Calculated properties

FeRbCs2F6 (Fm-3m, no. 225); PBE+U; enthalpy of formation -3.0 eV/atom
ordered Li3OCl0.5I0.5 (P4/mmm, no. 123); MACE-MPA-0 (machine-learned potential) (remark: without LO-TO splitting); maximum zone-center phonon frequency (no LO-TO splitting) 556 cm-1
Pb2ScSbO6 (P4/mmm, no. 123), 8 GPa; DFT-PBE; a-axis length 5.687 Å; unit-cell edge length c 4.051 Å; density 8.580 g/cm³; average nearest-neighbor distance ⟨dNN⟩ 2.149 Å; shortest Sb–neighbor distance in the first coordination shell 1.946 Å; longest Sb bond length in the first coordination shell 2.026 Å
WSSe, sheet, +2% biaxial strain in its plane; GFN1-xTB (tight binding); ΔE vs. the undeformed cell 9.597 meV/atom; mean normal membrane stress (tension positive) 2.422 N/m
ordered CuIn0.75Ga0.25O2 (P2/m, no. 10), ε_[100] = +3%, uniaxial; DFT-HSE06; calculated band-gap energy 1.7 eV
Pd2Pt4GeSi2 (Immm, no. 71), ε_[010] = +3%, uniaxial; DFT-PBE; volume per atom 16 A^3/atom
Sn3S2Se (Immm), -2% biaxial strain in the (100) plane; DFT-PBEsol; volume per atom 24 A^3/atom
GaInNSb (R3m, no. 160); MACE-MPA-0 (machine-learned potential); volume per atom 22 A^3/atom
Ag3SI (R3); DFT-r2SCAN; lowest Γ-point phonon frequency excluding acoustic modes (imaginary reported as negative) 34.42 cm-1
ordered NiGe0.25Si0.75 (R3, no. 146), (11-20)-plane biaxial strain: -0.5%; DFT-r2SCAN; DOS within ~0.2 eV of EF 0.311 states/eV per atom; ΔE vs. the undeformed cell 0.487 meV/atom; ⟨σ∥⟩ (tension positive) -1.343 GPa
ordered GaSe0.5S0.5, two-dimensional structure; PET-OMAD-S (machine-learned potential); lowest Γ-point phonon frequency excluding acoustic modes (imaginary reported as negative) 55.64 cm-1
ordered AlP0.5As0.5 (R3m, no. 160), (0001)-plane biaxial strain: -2.4%; DFT-PBEsol (remark: without LO-TO splitting); maximum zone-center phonon frequency (no LO-TO splitting) 434 cm-1
BiSb3Se2Te4, two-dimensional structure, in-plane εxx = εyy = +1%; PBE+D3(BJ); ionisation energy 5.1 eV
willemite-II Si3N4; DFT-r2SCAN (remark: doubtful: it includes the strain energy of another functional's geometry); enthalpy of formation -1.2 eV/atom [experiment: Si3N4 (β, P63): formation enthalpy -1.226 eV/atom]
SnNbTe4 (P3m1, no. 156); LAK (remark: doubtful: it includes the strain energy of another functional's geometry); enthalpy of formation -0.1 eV/atom
ScCu2PS2 (I4/mmm); DFT-PBEsol; a-axis length 3.668 Å; unit-cell edge length c 15.82 Å; density 4.169 g/cm³; average nearest-neighbor distance ⟨dNN⟩ 2.389 Å; shortest S–neighbor distance in the first coordination shell 2.290 Å; longest S bond length in the first coordination shell 2.583 Å
Hg6SSe2Te3 (P3m1, no. 156); PBE0 (remark: doubtful: the k-mesh, or the interpolation on it, may be too coarse); calculated direct band gap 0.543 eV
Ti3HfCN3 (R3m); DFT-PBE; a-axis length 3.084 Å; unit-cell edge length c 30.05 Å; density 7.570 g/cm³; average nearest-neighbor distance ⟨dNN⟩ 2.162 Å
MoRu11 (R32); vdW-DF; DOS within ~0.4 eV of EF 0.922 states/eV per atom
NbSSe (P-6m2), -3% uniaxial strain along [0001]; PBE+D3(BJ); a-axis length 3.368 Å; unit-cell edge length c 22.98 Å; density 5.999 g/cm³; average nearest-neighbor distance ⟨dNN⟩ 2.514 Å; shortest Nb–neighbor distance in the first coordination shell 2.459 Å; longest Nb bond length in the first coordination shell 2.590 Å
TaVRe (Imma), +2% uniaxial strain along [001]; DFT-PBEsol; volume per atom 15 A^3/atom
CuCs2Cl4 (I4/mmm, no. 139); DFT-PBEsol; volume per atom 29 A^3/atom [experiment: CuCs2Cl4 (Pnma): volume 32.88 Å³/atom (diffraction)]
CuNaF2 (P4/mmm, no. 123); PET-MAD-S 1.6 (machine-learned potential); volume per atom 12 A^3/atom
CrTiN2 (P-6m2, no. 187), 4 GPa; PET-OMat-S (machine-learned potential); volume per atom 9 A^3/atom
CrO3 (Ama2, no. 40), biaxially strained by +1.6% in the (010) plane, cell otherwise fixed; DFT (LDA) (remark: doubtful); average electron effective mass 7.56 m₀
Ta6CN2 (P-31m, no. 162), P-31m ordering, 33% unlike pairs; DFT-r2SCAN; volume per atom 13 A^3/atom
Li6Sn5Al (P3m1); DFT-PBE; volume per atom 20 A^3/atom
ZrTi3VN5 (I4mm); DFT-HSE06; calculated band-gap energy 0.0 eV
ordered Cd0.6Zn0.4Se0.8Te0.2 (Cm, no. 8); DFT-PBE; enthalpy of formation -0.6 eV/atom
Mn2PI (Cm, no. 8), ε_[100] = -1%, uniaxial; DFT-PBE; volume per atom 20 A^3/atom
GaInSb2 (P3m1); PET-OMAD-S (machine-learned potential); lowest Γ-point phonon frequency excluding acoustic modes (imaginary reported as negative) 33.92 cm-1
Ti2N2O (Cmc21), +1% uniaxial strain along [100]; DFT (LDA); volume per atom 16 A^3/atom